Computed values

InZnAgTe3 [C222_1, no. 20] was studied in r²SCAN+rVV10, where its volume equals 32 Å³ per atom.
Sc4TlSe3 [Cmmm, no. 65] was studied in r2SCAN, where its volume equals 22 Å³ per atom.
Within r2SCAN, Co4ZrLuB4 [P4/mmm, no. 123] is found to have a volume of 11 Å³ per atom.
Y2Ni2Cu [Immm] was studied in r2SCAN, where its volume equals 18 Å³ per atom.
Within optB86b-vdW, ZrTaS4 [P2/m] is found to have a volume of 21 Å³ per atom.
Within HSEsol, Ba16ThTi7Se32 [Cm] is found to have a volume of 31 Å³ per atom.
Ba3SrTi4O12 [I4mm] was studied in r2SCAN, where its volume equals 13 Å³ per atom.
Within r2SCAN, AlYN2 [Pna2_1, no. 33] is found to have a volume of 14 Å³ per atom.
Within r²SCAN+rVV10, ordered HgTe0.2S0.8 [I-4m2, no. 119] is found to have a volume of 27 Å³ per atom.
Nb7TaLi8O24 [R3, no. 146] was studied in PBE0, where its volume equals 11 Å³ per atom.
Within r2SCAN, Sr5Sb3 [P6_3/mcm, no. 193] is found to have a volume of 37 Å³ per atom. Experiment gives Sr5Sb3 (Pnma) a volume of 36.32 Å³/atom (130 K, diffraction).
Within r2SCAN, NaCl [P6_3/mmc, no. 194] is found to have a volume of 27 Å³ per atom. As measured, NaCl (Fm-3m) has a volume of 22.43 Å³/atom (298 K, diffraction).
Pt5B2 [C2/c, no. 15] was studied in r2SCAN, where its volume equals 13 Å³ per atom.
Within r²SCAN+rVV10, Ga31WSb24As8 [Cm, no. 8] is found to have a volume of 27 Å³ per atom.
Within r2SCAN, SrLaInO4 [Pnma] is found to have a volume of 15 Å³ per atom.
Within r²SCAN+rVV10, ZnMg2O3 [Cmc2_1, no. 36] is found to have a volume of 12 Å³ per atom.
Within r2SCAN, Sn2GaIr2 [P6_3/mmc, no. 194] is found to have a volume of 20 Å³ per atom.
Cd2Ta2O7 [Fd-3m] was studied in r²SCAN+rVV10, where its volume equals 13 Å³ per atom. As measured, it has a volume of 12.71 Å³/atom (diffraction).
Within r²SCAN+rVV10, GaBe2CuTe4 [I-4, no. 82] is found to have a volume of 25 Å³ per atom.
Within r2SCAN, Sc23Al40SbO96 [C222] is found to have a volume of 10 Å³ per atom.
Sn2SrO3 [Pcca, no. 54] was studied in r²SCAN+rVV10, where its volume equals 23 Å³ per atom.
Ba2RhGa [R3m] was studied in r²SCAN+rVV10, where its volume equals 36 Å³ per atom.
Within r2SCAN, Cu3SrSi2 [P6/mmm, no. 191] is found to have a volume of 16 Å³ per atom.
Within r2SCAN, Pd8MnTe2 [C2/m, no. 12] is found to have a volume of 17 Å³ per atom.